Simulation summary

Formula; Space group; System; Functional; Remark; Result; lab value
YSc₄GaN₆; C2; -; SevenNet-l3i5 (machine-learned potential); without LO-TO splitting; highest-frequency Γ mode without LO–TO splitting 640 1/cm; -
Co₂PtNi; Cmmm; uniaxial strain ε = -2.25% along [001]; PBEsol; -; net spin moment 1.10 Bohr magnetons per atom; -
Pt4Pd; R-3m; -; EAM (force field); -; K0 275 GPa; -
21R-silicon carbide; -; -; PET-OMAD-S (machine-learned potential); -; mean atomic volume 10.3 A^3/atom; SiC (P3m1): volume 10.33 Å³/atom (diffraction)